DFT results

1. rhombohedral zinc indium gallium oxide Zn₃InGaO₆ (R3m), +3% [0001] uniaxial strain: PW91 electron effective mass 0.16 m_e [measured: unstrained Zn3InGaO6 (R-3m): electron mass = 0.2 m_e (Seebeck coefficient against carrier density)]
2. hexagonal tungsten rhenium telluride WReTe₄ (P6̄m2), P = 6 GPa: DFT-LDA density of states within about 0.2 eV of the Fermi level 0.591 states/eV per atom
3. rhombohedral zirconium niobium nitride Zr₂Nb₃N₅ (R3̄m): r2SCAN meta-GGA formation energy -1.44 eV/atom
4. HfSe₂ (hafnium diselenide), 2D sheet: GGA-PBEsol (remark: without LO-TO splitting) highest zone-center phonon 227 cm-1
5. cubic Be-Co compound BeCo (Pm3̄m): GGA-PBEsol density of states within about 0.2 eV of the Fermi level 0.931 states/eV per atom, mean Fermi velocity 3.534 10⁵ m/s, spin polarisation near the Fermi level -51.71 %, largest spin moment on one atom 0.393 μB
6. rhombohedral SnSi₄C₃Ge₂ (R3m), P = 1.5 GPa: GFN1-xTB (tight binding) density of states within about 0.2 eV of the Fermi level 0.125 states/eV per atom
7. rhombohedral lead mercury sulfide PbHgS₂ (R3m), in the PbCdS₂ lattice: HSE06@PBE calculated smallest direct gap 1.828 eV
8. cubic Al₄P₃N (P4̄3m): GGA-PBE (remark: doubtful) static dielectric constant 11.8
9. InGaSb2 (P3m1): GGA-PBEsol bulk modulus 46 GPa
10. YNbO4 (P2/c): WC volume 12.1 Å³/atom [measured: YNbO4 (C2/c): volume = 12.36 Å³/atom (diffraction)]
11. 21R-SiC (R3m): GGA-PBE hole mass (harmonic mean over directions) 0.614 m_e [measured: SiC (α, P63mc): hole mass = 1 m_e (weighted average)]
12. ilmenite-type sodium niobate, -1% [112̄0] uniaxial strain: PET-OMat-S (machine-learned potential) volume 13.5 Å³/atom [measured: unstrained NaNbO3 (R-3): volume = 12.83 Å³/atom (diffraction)]
13. rhombohedral AsI₃ (arsenic triiodide) (R3̄), +1% [11̄00] uniaxial strain: PBE0@PBE calculated smallest direct gap 3.551 eV
14. simple cubic bismuth: SCAN density of states within about 0.2 eV of the Fermi level 0.524 states/eV per atom, mean Fermi velocity 17.70 10⁵ m/s
15. monoclinic In₂Al₃BN₆ (Cm): r2SCAN meta-GGA calculated smallest direct gap 1.998 eV
16. hexagonal MoP (molybdenum phosphide) (P6̄m2), +2.4% isotropic strain within the (0001) plane: optB88-vdW lowest optical phonon at the zone centre (negative if imaginary) 357.6 cm⁻¹